DFT results

## ordered Cd0.5Zn0.5O (R-3m)
SevenNet-l3i5 (machine-learned potential) results
average volume per atom: 11.9 Å³ per atom

## S (sulfur) (Cmmm)
PBE+D3(BJ) results
average volume per atom: 16.4 Å³ per atom
lab value: S (Fddd): volume 25.76 Å³/atom (298 K, diffraction)

## L12 MnPt3 (Pm-3m)
MACE-MPA-0 (machine-learned potential) results
average volume per atom: 15.2 Å³ per atom
lab value: volume 14.80 Å³/atom (diffraction)

## Li4Mg (C2/m)
MEAM (force field) results
average volume per atom: 21.3 Å³ per atom

## CeTiS2 (R-3m)
DFT-PBEsol results
average volume per atom: 18.0 Å³ per atom

## SrGa2H2 (P-3m1)
DFT-PBE results
average volume per atom: 16.1 Å³ per atom
lab value: volume 15.71 Å³/atom (diffraction)

## Zr2SnGeO8 (I-42m)
DFT-PBE results
average volume per atom: 11.3 Å³ per atom

## Li2CrF6 (P42/mnm)
PET-OMat-S (machine-learned potential) results
average volume per atom: 10.8 Å³ per atom
lab value: Li2CrF6 (P21/c): volume 10.38 Å³/atom (diffraction)

## LuB6 (lutetium hexaboride) (Pm-3m)
DFT-PBEsol results
average volume per atom: 9.5 Å³ per atom

## scheelite-type PWO
DFT-PBEsol results
average volume per atom: 14.8 Å³ per atom
lab value: volume 14.89 Å³/atom (diffraction)

## Ruddlesden-Popper Sr2ZrO4
SevenNet-0 (machine-learned potential) results
average volume per atom: 16.0 Å³ per atom

## La3Sn (Pm-3m)
PET-OMat-S (machine-learned potential) results
average volume per atom: 32.0 Å³ per atom
lab value: volume 33.65 Å³/atom (diffraction)

## Cs2CaZnBr6 (Fm-3m)
PBE+D3 results
average volume per atom: 34.0 Å³ per atom

## Fe2ScIn3S8 (R-3m)
DFT-PBE results
average volume per atom: 21.4 Å³ per atom

## cubic perovskite BaNbO3 (Pm-3m)
DFT-PBEsol results
average volume per atom: 13.6 Å³ per atom
lab value: volume 13.18 Å³/atom (diffraction)

## HfSnS4 (C2/m)
PBE+D3(BJ) results
average volume per atom: 22.3 Å³ per atom

## Nb3Co8 (C2/m)
DFT-PBE results
average volume per atom: 12.5 Å³ per atom

## rock salt sodium hydride
DFT-PBEsol results
average volume per atom: 13.8 Å³ per atom
lab value: volume 14.53 Å³/atom (diffraction)

## RuO2 (ruthenium(IV) oxide) (P42/mnm)
DFT-PBEsol results
average volume per atom: 10.3 Å³ per atom
lab value: volume 10.45 Å³/atom (diffraction)

## ordered ZnSe0.75S0.25 (P-43m)
rev-vdW-DF2 results
average volume per atom: 22.6 Å³ per atom

## Hg4S2TeSe (Pm)
Stillinger-Weber (force field) results
average volume per atom: 27.8 Å³ per atom

## cubic lanthanum trihydride
PET-OMAD-S (machine-learned potential) results
average volume per atom: 10.4 Å³ per atom

## Bi4Sb4S6Te5Se (Pm)
PET-OMat-S+D3(BJ) (machine-learned potential) results
average volume per atom: 28.2 Å³ per atom

## PtCu4 (Immm)
DFT-PBE results
average volume per atom: 12.8 Å³ per atom

## CsRbSBr3I3 (R3m)
PET-MAD-S 1.6 (machine-learned potential) results
average volume per atom: 37.5 Å³ per atom

## Li2CuO2 (Immm)
CHGNet 0.3.0 (machine-learned potential) results
average volume per atom: 10.1 Å³ per atom
lab value: volume 9.80 Å³/atom (diffraction)

## In3P2As (C2221)
GFN1-xTB (tight binding) results
average volume per atom: 27.0 Å³ per atom

## PbHgS2 (R3m)
MACE-MPA-0 (machine-learned potential) results
average volume per atom: 28.5 Å³ per atom

## Sc2Ta2AlGa3Si4 (C2)
PET-OMAD-S (machine-learned potential) results
average volume per atom: 15.9 Å³ per atom

## cubic SrNbO3
DFT-PBE results
average volume per atom: 13.4 Å³ per atom
lab value: SrNbO3 (Pnma): volume 13.07 Å³/atom (diffraction)

## Cs2InAlCl6 (Fm-3m)
SevenNet-0+D3(BJ) (machine-learned potential) results
average volume per atom: 30.7 Å³ per atom

## Cd2Zn3S4Te (R3m)
Stillinger-Weber (force field) results
average volume per atom: 23.3 Å³ per atom